Calculations on half-Heusler LiZnAs (space group F-43m) (-2% uniaxial strain along [110]) with SevenNet-l3i5 (machine-learned potential) yield a cell volume per atom of 17.6 Å³/atom.
With r2SCAN meta-GGA, we obtain for MgHgZn2Se4 (space group P-4m2) (-4.5% biaxial strain in the (001) plane) a cell volume per atom of 24.3 Å³/atom.
Calculations on pyrite-type GeN$_{2}$ (+1.5% biaxial strain in the (001) plane) with r²SCAN-L yield a cell volume per atom of 8.9 Å³/atom.
With rVV10, we obtain for rhombohedral PbSb$_{2}$Te$_{4}$ (space group R$\bar{3}$m, #166) a cell volume per atom of 34.6 Å³/atom.
With PET-OMAD-S (machine-learned potential), we obtain for trigonal GaAl$_{2}$PN$_{2}$ (space group P3m1, #156) a cell volume per atom of 13.6 Å³/atom.
Calculations on Si4C3Ge (space group I-42m) with DFT (PBEsol) yield a cell volume per atom of 12.5 Å³/atom.
With DFT (PBEsol), we obtain for ZrIr2Li (space group P4/mmm) a cell volume per atom of 14.9 Å³/atom.
With rVV10, we obtain for monoclinic ordered HgBr$_{1.5}$I$_{0.5}$ (space group Cm, #8) (at 0.5 GPa) a cell volume per atom of 32.7 Å³/atom.
With r²SCAN+D3(BJ), we obtain for Cu2TeF6 (space group R-3) a cell volume per atom of 12.0 Å³/atom.
With MS-PBEl, we obtain for trigonal CsKHfF$_{6}$ (space group P312, #149) a cell volume per atom of 24.8 Å³/atom.
With SevenNet-l3i5 (machine-learned potential), we obtain for tetragonal Cd$_{2}$MgS$_{2}$Te (space group I$\bar{4}$m2, #119) a cell volume per atom of 28.2 Å³/atom.
Calculations on trigonal Mg$_{2}$Pd$_{3}$Sb (space group P$\bar{3}$m1, #164) (-2.4% biaxial strain in the (0001) plane) with PET-MAD-S 1.6 (machine-learned potential) yield a cell volume per atom of 16.2 Å³/atom.
Calculations on GaAl3N3As (space group P3m1) (-0.8% biaxial strain in the (0001) plane) with DFT (PBEsol) yield a cell volume per atom of 12.9 Å³/atom.
With DFT (PBEsol), we obtain for hexagonal ScZrN (space group P$\bar{6}$m2, #187) (-1.5% biaxial strain in the (11-20) plane) a cell volume per atom of 15.1 Å³/atom.
Calculations on trigonal PbSi$_{5}$C$_{6}$ (space group P31m, #157) with GFN1-xTB (tight binding) yield a cell volume per atom of 12.1 Å³/atom.
With r²SCAN+rVV10, we obtain for alpha-tin monoselenide (space group Pnma, #62) (+0.8% uniaxial strain along [100]) a cell volume per atom of 27.4 Å³/atom. Measurements on unstrained SnSe (Fm-3m) find a volume of 27.27 Å³/atom (diffraction).
With r2SCAN meta-GGA, we obtain for orthorhombic TaRh$_{2}$ (space group Cmcm, #63) (-3.6% biaxial strain in the (010) plane) a cell volume per atom of 14.5 Å³/atom.
With PET-OMat-S (machine-learned potential), we obtain for SnSi7 (space group Pm) a cell volume per atom of 22.1 Å³/atom.
Calculations on monoclinic InAlTe$_{3}$ (space group P2$_{1}$/m, #11) with HSE06 hybrid DFT yield a cell volume per atom of 38.0 Å³/atom.
Calculations on Ba2V2Se2OF2 (space group I4/mmm) (-1.5% uniaxial strain along [100]) with r2SCAN meta-GGA (remark: not the ground state) yield a cell volume per atom of 19.3 Å³/atom.
Calculations on Al2ScGaN4 (space group R3m) with PET-OMAD-S+D3(BJ) (machine-learned potential) yield a cell volume per atom of 9.1 Å³/atom.
Calculations on cubic Mo$_{6}$RhCu (space group Pm$\bar{3}$, #200) with MACE-MPA-0 (machine-learned potential) yield a cell volume per atom of 15.2 Å³/atom.
With DFT (PBEsol), we obtain for CsCuSe (space group P21/m) a cell volume per atom of 35.2 Å³/atom.
With r2SCAN meta-GGA, we obtain for KAgZrF6 (space group P312) (at 20 GPa) a cell volume per atom of 12.6 Å³/atom.